DFT results

Crystal & Space group & Case & Functional & Result & observed \\
\hline
Cd₃MnTe₄ & No. 25 & +1.5% biaxial strain parallel to (001) & DFT (r2SCAN) & cell length a 4.664 angstrom; unit-cell edge length b 9.335 angstrom; unit-cell edge length c 6.353 angstrom; ρ_calc 5.418 g/cm³; mean nearest-neighbour distance 2.797 angstrom; minimum first-shell distance around Te 2.749 angstrom & - \\
CsSnClI₂ & No. 47 & -1% uniaxial strain parallel to [010] & DFT (PBE) & cell length a 4.662 angstrom; unit-cell edge length b 5.479 angstrom; unit-cell edge length c 8.544 angstrom; ρ_calc 4.115 g/cm³; mean nearest-neighbour distance 3.221 angstrom; minimum first-shell distance around Cl 2.740 angstrom & - \\
W3Cr2Si3 & Cmcm & - & DFT (PBE) & cell length a 3.233 angstrom; unit-cell edge length b 10.99 angstrom; unit-cell edge length c 12.36 angstrom & - \\
AgAuCd₂Bi₂ & No. 160 & - & DFT (PBE) & cell length a 4.831 angstrom; unit-cell edge length c 23.58 angstrom; ρ_calc 9.907 g/cm³; mean nearest-neighbour distance 2.952 angstrom; minimum first-shell distance around Au 2.952 angstrom; longest center-to-vertex distance in the Au coordination polyhedron 2.958 angstrom & - \\
Bi₂O₂Se (bismuth oxyselenide) & No. 166 & - & PBE+D3(BJ) & cell length a 3.789 angstrom; unit-cell edge length c 24.37 angstrom; ρ_calc 8.695 g/cm³; mean nearest-neighbour distance 2.459 angstrom & - \\
Mo4S3Se5 & Pm & +1% uniaxial strain along [100] & PBE+D3(BJ) & cell length a 5.640 angstrom; unit-cell edge length b 3.221 angstrom; unit-cell edge length c 12.55 angstrom; ρ_calc 6.371 g/cm³; mean nearest-neighbour distance 2.455 angstrom; minimum first-shell distance around S 2.403 angstrom & - \\
LiNbO3-type ZnSnO3 & R3c & -1% uniaxial strain along [11-20] & DFT (PBEsol) & cell length a 5.288 angstrom; unit-cell edge length c 14.07 angstrom; ρ_calc 6.833 g/cm³; mean nearest-neighbour distance 2.005 angstrom; minimum first-shell distance around Sn 2.043 angstrom; longest center-to-vertex distance in the Sn coordination polyhedron 2.118 angstrom & unstrained ZnSnO3 (R3c): a = 5.262, c = 14.003 Å (powder) \\
Pb₂ZrSnO₆ & No. 99 & - & DFT (PBEsol) & cell length a 5.795 angstrom; unit-cell edge length c 4.187 angstrom; ρ_calc 8.505 g/cm³; mean nearest-neighbour distance 2.138 angstrom; minimum first-shell distance around Zr 1.984 angstrom; longest center-to-vertex distance in the Zr coordination polyhedron 2.203 angstrom & - \\
ordered Sn₀.₅Ge₀.₅Se₂ & No. 10 & +3% biaxial strain parallel to (100) & PBE+D3(BJ) & cell length a 5.592 angstrom; unit-cell edge length b 3.834 angstrom; unit-cell edge length c 6.661 angstrom; ρ_calc 5.897 g/cm³; mean nearest-neighbour distance 2.657 angstrom; minimum first-shell distance around Ge 2.639 angstrom & - \\
WO₃ (tungsten trioxide) & No. 113 & - & DFT (r2SCAN) & cell length a 7.564 angstrom; unit-cell edge length c 3.899 angstrom; ρ_calc 6.904 g/cm³; mean nearest-neighbour distance 1.783 angstrom; minimum first-shell distance around W 1.759 angstrom; longest center-to-vertex distance in the W coordination polyhedron 2.149 angstrom & WO3 (P21/c): density = 7.16 g/cm³ \\
Sn₂ZnO₃ & No. 12 & - & DFT (r2SCAN) & cell length a 9.496 angstrom; unit-cell edge length b 5.387 angstrom; unit-cell edge length c 8.211 angstrom; ρ_calc 5.984 g/cm³; mean nearest-neighbour distance 2.106 angstrom; angle between the a and c axes of the conventional cell 112.0 deg & - \\
HfMoTe₄ & - & two-dimensional (2D) nanosheet & DFT (r2SCAN) & cell length a 3.715 angstrom; unit-cell edge length b 6.432 angstrom; mean nearest-neighbour distance 2.783 angstrom; thickness excluding van der Waals radii 3.811 angstrom; minimum first-shell distance around Hf 2.837 angstrom; longest center-to-vertex distance in the Hf coordination polyhedron 2.939 angstrom & - \\
NaBeSb & P63/mmc & - & DFT (PBEsol) & cell length a 4.140 angstrom; unit-cell edge length c 9.168 angstrom; ρ_calc 3.752 g/cm³; mean nearest-neighbour distance 2.698 angstrom; minimum first-shell distance around Na 3.312 angstrom; longest center-to-vertex distance in the Na coordination polyhedron 3.312 angstrom & a = 4.144, c = 9.32 Å (single crystal, powder and single-crystal diffraction), density = 3.71 g/cm³ (Ni2In type, directly measured density) \\
Sr2WReO6 & Fm-3m & - & DFT (PBEsol) & cell length a 7.928 angstrom; ρ_calc 8.549 g/cm³; mean nearest-neighbour distance 2.131 angstrom & - \\
Cd₂Si₂P₃I₃ & No. 8 & pressurized to 2 GPa & rev-vdW-DF2 & cell length a 20.57 angstrom; unit-cell edge length b 3.694 angstrom; unit-cell edge length c 6.414 angstrom; ρ_calc 5.341 g/cm³; mean nearest-neighbour distance 2.582 angstrom; minimum first-shell distance around Si 2.341 angstrom & - \\
NaGdNi₆O₈ & No. 146 & - & PBE+U & cell length a 8.056 angstrom; unit-cell edge length c 9.769 angstrom & - \\
W₂MoO₉ & No. 65 & - & DFT (PBEsol) & cell length a 7.407 angstrom; unit-cell edge length b 12.80 angstrom; unit-cell edge length c 3.803 angstrom; ρ_calc 5.598 g/cm³; mean nearest-neighbour distance 1.901 angstrom; minimum first-shell distance around O 1.897 angstrom & - \\
CoNi₂Si₆ & No. 139 & - & DFT (PBE) & cell length a 3.819 angstrom; unit-cell edge length c 16.19 angstrom; ρ_calc 4.848 g/cm³; mean nearest-neighbour distance 2.325 angstrom & - \\
GeSn₂N₄ & No. 11 & - & DFT (PBE) & cell length a 8.627 angstrom; unit-cell edge length b 3.344 angstrom; unit-cell edge length c 8.694 angstrom; ρ_calc 5.556 g/cm³; mean nearest-neighbour distance 1.939 angstrom; angle between the a and c axes of the conventional cell 119.2 deg & - \\
cubic SRO & - & pressurized to 5 GPa & DFT (PBE) & cell length a 3.925 angstrom; ρ_calc 6.499 g/cm³; mean nearest-neighbour distance 2.125 angstrom; minimum first-shell distance around Sr 2.775 angstrom; longest center-to-vertex distance in the Sr coordination polyhedron 2.775 angstrom; change in cell volume -2.839 % & SrRuO3 (orthorhombic perovskite, Pnma) at ambient pressure: density = 6518 kg/m³ \\
α-cesium lead iodide & No. 221 & - & DFT (PBE) & cell length a 6.407 angstrom; ρ_calc 4.552 g/cm³; mean nearest-neighbour distance 3.469 angstrom & a = 6.289 Å (cubic perovskite) \\
YZrSe₂ & No. 166 & pressurized to 6 GPa & DFT (PBE) & cell length a 3.911 angstrom; unit-cell edge length c 19.01 angstrom; ρ_calc 6.689 g/cm³; mean nearest-neighbour distance 2.740 angstrom; mean distance between the selenium site and the 6 closest atoms 2.759 angstrom & - \\
perovskite barium stannate & - & +3% biaxial strain parallel to (111) & DFT (r2SCAN) & cell length a 4.197 angstrom; ρ_calc 6.840 g/cm³; mean nearest-neighbour distance 2.263 angstrom; minimum first-shell distance around Sn 2.098 angstrom; longest center-to-vertex distance in the Sn coordination polyhedron 2.098 angstrom; out-of-plane strain normal to (111) -1.627 % & unstrained BaSnO3 (Pm-3m): density = 7.24 g/cm³; unstrained BaSnO3 (cubic perovskite, Pm-3m): a = 4.116 Å \\
Rb₆ClBr₅ & No. 12 & +1% biaxial strain parallel to (100) & DFT (r2SCAN) & cell length a 11.53 angstrom; unit-cell edge length b 8.279 angstrom; unit-cell edge length c 9.246 angstrom; ρ_calc 3.759 g/cm³; mean nearest-neighbour distance 3.537 angstrom; minimum first-shell distance around Rb 3.533 angstrom & - \\
Mn₃SnC & No. 221 & -1.2% biaxial strain parallel to (111) & DFT (PBEsol) & cell length a 3.824 angstrom; ρ_calc 8.777 g/cm³; mean nearest-neighbour distance 2.067 angstrom; minimum first-shell distance around Mn 1.912 angstrom; longest center-to-vertex distance in the Mn coordination polyhedron 1.912 angstrom; out-of-plane strain normal to (111) 1.005 % & unstrained Mn3SnC (cubic antiperovskite, Pm-3m): a = 3.989 Å (powder, 300 K, x-ray diffraction) \\
hexagonal GdH₃O₃ & - & +1% biaxial strain parallel to (0001) & DFT (PBE) & cell length a 6.479 angstrom; unit-cell edge length c 3.597 angstrom; ρ_calc 5.289 g/cm³; mean nearest-neighbour distance 1.186 angstrom; minimum first-shell distance around Gd 2.460 angstrom; longest center-to-vertex distance in the Gd coordination polyhedron 2.812 angstrom & unstrained GdH3O3 (P63/m): a = 6.345, c = 3.63 Å, density = 5.56 g/cm³ \\
InGaO₃ & No. 155 & -1% biaxial strain parallel to (0001) & DFT (PBEsol) & cell length a 5.231 angstrom; unit-cell edge length c 14.05 angstrom; ρ_calc 6.959 g/cm³; mean nearest-neighbour distance 2.023 angstrom; minimum first-shell distance around In 2.081 angstrom; longest center-to-vertex distance in the In coordination polyhedron 2.264 angstrom & - \\
AlBiO₃ & No. 148 & -1.2% biaxial strain parallel to (0001) & PBE+D3(BJ) & cell length a 4.974 angstrom; unit-cell edge length c 19.48 angstrom; ρ_calc 6.776 g/cm³; mean nearest-neighbour distance 1.937 angstrom; minimum first-shell distance around Bi 2.090 angstrom; longest center-to-vertex distance in the Bi coordination polyhedron 2.090 angstrom & unstrained AlBiO3 (perovskite, R3c): density = 8.201 g/cm³ (from unit-cell volume) \\
Mg2GeO4 & P-3m1 & -0.5% biaxial strain in the (0001) plane & DFT (PBE) & cell length a 6.035 angstrom; unit-cell edge length c 5.002 angstrom; ρ_calc 3.899 g/cm³; mean nearest-neighbour distance 1.869 angstrom; minimum first-shell distance around Mg 2.039 angstrom; longest center-to-vertex distance in the Mg coordination polyhedron 2.221 angstrom & unstrained Mg2GeO4 (olivine, Pnma): density = 4.029 g/cm³ (single crystal, 298 K) \\
SmMn4Ni6Ga2 & P4/nmm & - & DFT (PBE) & cell length a 8.595 angstrom; unit-cell edge length c 4.838 angstrom & - \\
WMoSe3Te & P3m1 & at 1.5 GPa & PBE+D3(BJ) & cell length a 3.313 angstrom; unit-cell edge length c 12.80 angstrom; ρ_calc 8.791 g/cm³; mean nearest-neighbour distance 2.559 angstrom; minimum first-shell distance around W 2.539 angstrom; longest center-to-vertex distance in the W coordination polyhedron 2.541 angstrom & - \\
ordered Ge₀.₅Si₀.₅O₂ & No. 113 & pressurized to 2.5 GPa & DFT (r2SCAN) & cell length a 4.279 angstrom; unit-cell edge length c 5.552 angstrom; ρ_calc 5.380 g/cm³; mean nearest-neighbour distance 1.787 angstrom; mean distance between the germanium site and the 6 closest atoms 1.872 angstrom & - \\